Calculations on scandium tantalate (Pnc2, #30) with HSE06+BSE yield an electron–hole binding energy of the lowest direct excitonic state of 0.490 eV and a refractive index at 589 nm including excitonic effects of 2.295.
Calculations on alpha-ZnP2 (P43212) with PBEsol (remark: without LO-TO splitting) yield a highest phonon wavenumber at q = 0 (without LO–TO splitting) of 475 1/cm.
With PBEsol, we obtain for CdMg4SeTe4 (I4/mmm) (at 4 GPa) an average volume per atom of 23.4 Å^3/atom.
Calculations on LiCu3O2 (P2, #3) with r2SCAN yield a lowest ω_opt(Γ) (< 0 if imaginary) of 53.22 1/cm.
With PBEsol, we obtain for ordered Zn0.2Hg0.8Se0.8Te0.2 (I-4m2, #119) a heat of formation of -0.27 eV per atom.
Calculations on ZnPtSb (F-43m, #216) with mBEEF yield an average volume per atom of 19.4 Å^3/atom.
With Stillinger-Weber (force field), we obtain for ordered Hg0.25Zn0.5Cd0.25S0.25Se0.75 (Cm, #8) (ε_biax = -1.5% in the (001) plane) a lowest ω_opt(Γ) (< 0 if imaginary) of 59.58 1/cm.
With r2SCAN, we obtain for Ca2Al2S5 (Ima2, #46) a static εr of 13.8.
Measurements on NaSrAs (P-62m) find a volume of 27.04 Å³/atom (diffraction). Calculations on NaSrAs (F-43m) with TM yield an average volume per atom of 30.5 Å^3/atom.
With PBEsol, we obtain for ScTlGeCl6 (P312) an average volume per atom of 29.2 Å^3/atom.
Calculations on Pt2Se2ClF3 (P1, #1) with DD-r2SCANH yield a computed band gap Eg of 2.78 eV.
With HSE06, we obtain for Cu4BP (P4/mmm, #123) a near-Fermi-level density of states (DOS, window half-width ≈ 0.2 eV) of 0.334 states/eV per atom.
Calculations on Y2IrGa3 (Cm, #8) with PET-OMAD-S (machine-learned potential) yield a heat of formation of -0.80 eV per atom.
As measured, CdGa2Se4 (I-4) has a volume of 25.28 Å³/atom (diffraction). With r2SCAN, we obtain for cadmium gallium selenide (P-42m, #111) an average volume per atom of 26.1 Å^3/atom.
Calculations on MgScNi (I4mm, #107) with PBEsol yield an average volume per atom of 17.5 Å^3/atom.
Calculations on SnSTe (C2/m, #12) with rVV10 yield a lowest ω_opt(Γ) (< 0 if imaginary) of 50.86 1/cm.
Calculations on MgHfAg4 (Cmmm) with optB88-vdW yield a near-Fermi-level density of states (DOS, window half-width ≈ 0.2 eV) of 0.415 states/eV per atom.
With r2SCAN+D3(BJ), we obtain for Ra2ZrSnO6 (Fm-3m, #225) a computed band gap Eg of 4.43 eV.
Calculations on ordered K0.25Na0.25Li0.5BeSb0.25P0.75 (Cm, #8) with PBEsol yield a B0 of 47 GPa.
Calculations on beta-sodium azide with r2SCAN yield a computed band gap Eg of 4.48 eV.
Calculations on VTaP2 (Pmc21) with PBEsol yield a heat of formation of -0.88 eV per atom.
Calculations on WNi2Al3 (P4/mmm) with PBEsol (remark: without LO-TO splitting) yield a highest phonon wavenumber at q = 0 (without LO–TO splitting) of 349 1/cm.
With PBEsol, we obtain for CaSnTe2 (R-3m, #166) (remark: without LO-TO splitting) a highest phonon wavenumber at q = 0 (without LO–TO splitting) of 183 1/cm.
With HSE06, we obtain for Cu2CdSnTe4 (I-42m) (+2.25% uniaxial strain along [100]) a computed band gap Eg of 0.68 eV.